Computed values

Formula & Symmetry & System & Theory & Remark & Result & experimental value \\
\hline
GeBi2Sb2Te7 & P3m1 & - & rev-vdW-DF2 & - & lattice constant a 4.346 Å; lattice constant c 23.82 Å; density 6.934 g/cm³; mean distance to the nearest neighbour 3.055 Å; shortest distance from Bi to its first shell of neighbours 3.074 Å; longest distance from Bi to its first shell of neighbours 3.271 Å & - \\
Fe2PdNi & P3m1 & at 15 GPa & GGA-PBEsol & - & density of states within about 0.2 eV of the Fermi level 1.562 states/eV per atom; mean Fermi velocity 2.416 10⁵ m/s; spin polarisation near the Fermi level 7.19 % & - \\
lead aluminum zirconium oxide (PbAl2ZrO6) & I-42m & - & GGA-PBE & doubtful: it includes the strain energy of another functional's geometry & energy of formation -2.55 eV per atom & - \\
InSc3AlN5 & R3m & - & MACE-MPA-0 (machine-learned potential) & - & energy of formation -1.31 eV per atom & - \\
AgCuO2 & C2/m & -3% biaxial strain in the (001) plane & PET-OMAD-S (machine-learned potential) & - & volume 11.7 Å³ per atom & unstrained AgCuO2 (R-3m): volume 12.39 Å³/atom (diffraction) \\
NbFeCo3Cu3 intermetallic & P-4m2 & - & GGA-PBEsol & - & energy of formation 0.05 eV per atom & - \\
EuHo2SSe3 & Pnma & - & PBE+U & - & energy of formation -2.25 eV per atom & - \\
Ta2V2CN3 & P-6m2 & - & PET-OMAD-S (machine-learned potential) & - & lowest optical phonon at the zone centre (negative if imaginary) 110.8 cm⁻¹ & - \\
bismuth titanium oxide (BiTiO3) & Pm-3m & pressurized to 2 GPa & GGA-PBE & - & density of states within about 0.2 eV of the Fermi level 0.475 states/eV per atom & - \\
zinc oxide (ZnO) & Fm-3m & at the lattice parameters of NiO & DFT-LDA & - & mean distance to the nearest neighbour 2.024 Å; mean distance from the Zn site to its 6 nearest neighbours 2.024 Å & - \\
Zr2S3Se & P3m1 & - & MACE-MPA-0+D3(BJ) (machine-learned potential) & - & volume 23.0 Å³ per atom & - \\
Gd5B8Ge2 & P4/mbm & - & PBE+U & - & lattice constant a 7.320 Å; lattice constant c 8.309 Å & - \\
TiMoS2Se2 & P-6m2 & - & r2SCAN meta-GGA & - & calculated band gap 0.00 eV & - \\
ordered InTe0.5S0.5 & Ima2 & - & GGA-PBE & - & energy of formation -0.34 eV per atom & - \\
SnSSe & R3m & - & revPBE & - & calculated band gap 0.59 eV & SnSSe (alloy, P-3m1): band gap 1.59 eV (nanostructure, diffuse reflectance) \\
HfGe2SiO8 & P2/m & - & SevenNet-l3i5 (machine-learned potential) & - & shear modulus (Hill average) 127.7 GPa; Young's modulus (Hill average) 322.4 GPa & - \\